BeGa₂O₄ (R-3), temperature: 300
functional: r2SCAN
lattice thermal conductivity along c at 300 K by the Boltzmann equation in r2SCAN: 19.44 W/(m K)
ratio of the lattice thermal conductivity to the linear expansion at 300 K in r2SCAN: 9.70 MW/m

Mn₂FeAl (Imm2)
functional: r2SCAN
shear modulus: 77 GPa
Young's modulus: 186 GPa

HgZn2Al2 (Immm)
functional: G₀W₀@r2SCAN
lifetime of electrons at 2 eV by G0W0: 14.2 fs
inelastic mean free path of electrons at 2 eV by G0W0: 21.2 nm
inelastic mean free path of electrons at 5 eV by G0W0: 4.4 nm
lifetime of holes at 2 eV by G0W0: 12.5 fs
inelastic mean free path of holes at 2 eV by G0W0: 15.7 nm

(321) VTc₄Si₃ surface (I4/mcm)
functional: r2SCAN
work function: 4.74 eV

NaCaLa6Al12Th8Si12O20 (R-3m)
functional: r2SCAN
calculated band gap: 0.00 eV

LaAg₄Zn₄In₄ (I4/mcm)
functional: r2SCAN
density: 8.16 g/cm³
energy above competing phases: 57 meV/atom
cohesive energy: 2.57 eV/atom
states at Fermi level: 0.26 per eV per atom

GeO₂ (C2/c)
functional: r2SCAN
volume: 13.1 Å³ per atom
measured: GeO2 (P42/mnm): volume 9.26 Å³/atom (diffraction)

Sn₁₆O₃₁ (Fmm2), gap: G0W0, wavelength: 589, thickness: 500
functional: r2SCAN
calculated Kane energy of the transition across the least direct gap: 1.29 eV

HgSiN (P-3m1), wavelength: 633, thickness: 10
functional: r2SCAN+rVV10
least plasma energy over polarisations: 1.00 eV
ratio of the second-greatest to the greatest of the three principal plasma energies: 1
width of the clear window above the lowest plasmon: 0.00 eV
reflectance at 633 nm: 63 %
plasmonic quality −ε1/ε2 at 633 nm: 1.99
lightness L*: 83

Hf₂ZrO₆ (I4/m)
functional: r2SCAN0
calculated least direct gap: 7.39 eV
density: 6.35 g/cm³
energy above competing phases: 154 meV/atom

NaBC5 (P-6m2)
functional: HSE06
calculated least direct gap: 0.90 eV
density: 2.03 g/cm³
energy above competing phases: 44 meV/atom

α-Ga₄GeO₈
functional: r2SCAN
density: 5.65 g/cm³
energy above competing phases: 1 meV/atom
cohesive energy: 4.94 eV/atom

Ca₄SnTe₅ (R-3m)
functional: r2SCAN+rVV10 with the gap of HSE06, with independent particles
film's extinction coefficient k at 248 nm: 2.43
film's refractive index n at 248 nm: 1.89

Zn₂VN₃ (Cmc2₁)
functional: a model fitted to full electron-phonon transport (PBEsol, on bands fitted to HSE06's)
best power factor with electrons, as a mean over directions, by a model fitted to full matrix elements: 9.7 μW/(cm K²)

YGe₃ (Cmmm)
functional: r2SCAN
shear modulus: 57 GPa
Young's modulus: 139 GPa

L21 Ni₂ZnGe
functional: G₀W₀@r2SCAN
lifetime of electrons at 2 eV by G0W0: 10.0 fs
inelastic mean free path of electrons at 2 eV by G0W0: 6.4 nm
inelastic mean free path of electrons at 5 eV by G0W0: 2.8 nm
lifetime of holes at 2 eV by G0W0: 3.6 fs
inelastic mean free path of holes at 2 eV by G0W0: 0.5 nm